Computed values

optB86b-vdW gives haydeeite (Cu3Mg(OH)6Cl2) an atomic volume of 11 Å³ per atom. Experimentally, it has a volume of 10.88 Å³/atom (293 K, diffraction). TASK predicts that Ag2Nb(S2)(P2S6) (Pnma) (at the r²SCAN equilibrium geometry) has a calculated E_g of 2.2 eV. rVV10 gives V2GeC (P63/mmc) a net magnetic moment μ of 0.0 Bohr magnetons per atom. HSE06 with spin-orbit coupling gives Cs2MgSn3Se8 (P212121) (r2SCAN+rVV10 optimized structure) a calculated direct band gap of 2.07 eV. In experiments on it, the band gap is 1.92 eV (orthorhombic). r²SCAN+D3 predicts that Cs2W3O9(TeO3) (P63) has a rigidity modulus μ of the isotropic aggregate of 32.6 GPa, a polycrystalline Young's modulus E of 82.9 GPa, a Poisson's ratio of a randomly oriented polycrystal of 0.273, a single-crystal elastic constant C11 of 164 GPa, a single-crystal elastic constant C12 of 65.5 GPa and a single-crystal elastic constant C13 of 32.4 GPa. MS2 gives rock-salt LiBr (Fm-3m) a bulk modulus of 32 GPa. Measurements on LiBr (Fm-3m) find a bulk modulus of 23.8 GPa. PBE0 predicts that Ca2InNbO6 (P21/c) has a calculated E_g of 5.9 eV. r²SCAN0 gives TlAgTe2 (I-4m2) an atomic volume of 29 Å³ per atom. When it is measured, the volume is 29.23 Å³/atom (diffraction). PBE0 predicts that Tl-2212 (Tl2Ba2CaCu2O8) has a calculated direct band gap of 2.50 eV. B3LYP gives TbPO4 (I41/amd) (remark: 4f levels left out) a calculated E_g of 8.0 eV. B3LYP gives perovskite RbMnF3 (Pm-3m) a lattice parameter a of 4.285 Å. In experiments on RbMnF3 (Pm-3m), a = 4.25 Å (cubic, X-ray diffraction). r²SCAN+D4 predicts that Ca(OH)2 (P-3m1) (remark: without LO-TO splitting) has a highest phonon wavenumber at q = 0 (without LO–TO splitting) of 3803 cm^-1. As measured, Ca(OH)2 (P-3m1) has a highest zone-centre phonon of 3620 cm⁻¹ (Raman spectroscopy). LC-ωPBE gives hexagonal YAlO3 (P63/mmc) (on the r2SCAN structure) a calculated E_g of 10.8 eV. PBE0 gives Sr2SnSe5 (P21212) a formation energy of -1.3 eV atom⁻¹. B3LYP gives iridarsenite (IrAs2) (P21/c) (at the r²SCAN equilibrium geometry) a calculated direct band gap of 1.85 eV. r²SCAN+D3 predicts that fluorite-type SrF2 has a lattice parameter a of 5.772 Å. Experiment gives it a = 5.8 Å (300 K).